Calculated properties

In<sub>2</sub>Al<sub>5</sub>As<sub>4</sub>Bi<sub>3</sub> [R3m] was studied in revPBE0+SOC, where its calculated band-gap energy equals 0.4 eV.
Within HSE12, Pb<sub>5</sub>SSe<sub>2</sub>Te<sub>2</sub> [I4mm] is found to have a calculated band-gap energy of 1.0 eV.
Within HSE06 hybrid DFT, Ti<sub>2</sub>MoSi<sub>6</sub> [C222] is found to have a calculated band-gap energy of 0.0 eV.
silver zinc tin sulfide [I-42m] (biaxially strained by +1% in the (110) plane, cell otherwise fixed) was studied in RS-DDH, where its calculated band-gap energy equals 1.4 eV.
Within HSE06 hybrid DFT, tetragonal BaO2 [I4/mmm] (+3% shear strain between [001] and [110]) is found to have a calculated band-gap energy of 3.8 eV.
CdZnTe2 [R3m] was studied in r2SCAN meta-GGA, where its calculated band-gap energy equals 1.2 eV.
half-Heusler lithium magnesium nitride was studied in HSE06 hybrid DFT, where its calculated band-gap energy equals 3.6 eV. As measured, LiMgN (alloy, Fm-3m) has a band gap of 3.3 eV.
Within SCAN, Ti2Mo2Ru [I4/mmm] is found to have a calculated band-gap energy of 0.0 eV.
Within r2SCAN-L, GaTlF6 [R-3] is found to have a calculated band-gap energy of 3.0 eV.
Within HSEsol, ZrNbMo<sub>2</sub>Ge<sub>2</sub> [P4mm] is found to have a calculated band-gap energy of 0.0 eV.
YGaN2 [P-4m2] (+1% uniaxial strain along [100]) was studied in DFT-LDA, where its calculated band-gap energy equals 0.4 eV.
Within r2SCAN meta-GGA, Na<sub>2</sub>BrF [P4/mmm] is found to have a calculated band-gap energy of 5.4 eV.
Within MS-B86bl, LuYRu<sub>2</sub>Si<sub>2</sub> [P4mm] is found to have a calculated band-gap energy of 0.0 eV.
Ga<sub>3</sub>ScO<sub>6</sub> [R-3] was studied in GW (G₀W₀@HSE06), where its calculated band-gap energy equals 5.1 eV.
Within PBE0-1/3, manganese telluride [Cmc2<sub>1</sub>] (uniaxial strain ε = +2.4% along [100]) is found to have a calculated band-gap energy of 4.3 eV. As measured, unstrained MnTe (hexagonal, P63/mmc) has an optical gap of 1.35 eV (80 K, optical absorption).
Ga<sub>7</sub>As<sub>5</sub>Sb<sub>2</sub> [I-4m2] was studied in HSE06 hybrid DFT, where its calculated band-gap energy equals 0.9 eV.
Within AM05, Ru<sub>3</sub>Rh<sub>2</sub>Al<sub>5</sub> [P2/m] is found to have a calculated band-gap energy of 0.0 eV.
Within HSE12, K2NiF4-type rubidium tetrafluorozincate [I4/mmm] is found to have a calculated band-gap energy of 7.4 eV.
Zr<sub>2</sub>PtNiGe<sub>2</sub> [P-4m2] (using the Ti<sub>2</sub>PtNiGe<sub>2</sub> cell parameters) was studied in HSE06 hybrid DFT, where its calculated band-gap energy equals 0.7 eV.
Within HSE06 hybrid DFT, Ge<sub>3</sub>C [R3m] (uniaxial strain ε = -2.25% along [11-20]) is found to have a calculated band-gap energy of 0.0 eV.
Within rev-vdW-DF2, Cd2HgSeTe2 [Cm] is found to have a calculated band-gap energy of 0.0 eV.
Within SG4, Sc<sub>2</sub>CuIn [P4/mmm] (using the Sc<sub>2</sub>AuIn cell parameters) is found to have a calculated band-gap energy of 0.0 eV.
Within B3LYP, CaMg<sub>2</sub>P<sub>2</sub>O<sub>8</sub> [R-3] is found to have a calculated band-gap energy of 7.7 eV.
B<sub>3</sub>N<sub>2</sub>P [I-4m2] (pressurized to 5 GPa) was studied in MGGAC, where its calculated band-gap energy equals 1.9 eV.
Within DD-PBE0, CaZn<sub>2</sub>P<sub>2</sub> [P-3m1] (uniaxial strain ε = +4.5% along [11-20]) is found to have a calculated band-gap energy of 0.9 eV.
Re4S4TeSe3 [R3m] was studied in HISS, where its calculated band-gap energy equals 0.7 eV.
In<sub>2</sub>SnTeO<sub>8</sub> [Cmmm] (pressurized to 2 GPa) was studied in HSE06 hybrid DFT, where its calculated band-gap energy equals 2.7 eV.
CaY<sub>2</sub>Ru [P4/mmm] was studied in DFT-LDA, where its calculated band-gap energy equals 0.0 eV.
Within TPSS, Pt3Cu [P4/mmm] is found to have a calculated band-gap energy of 0.0 eV.
AuGaSnS<sub>4</sub> [I-4] was studied in mBEEF, where its calculated band-gap energy equals 1.3 eV.
Within HSE06 hybrid DFT, TaAu<sub>2</sub> [I4/mmm] is found to have a calculated band-gap energy of 0.0 eV.
Within DFT-LDA, MgLu<sub>2</sub>SiO<sub>6</sub> [I4/m] is found to have a calculated band-gap energy of 3.8 eV.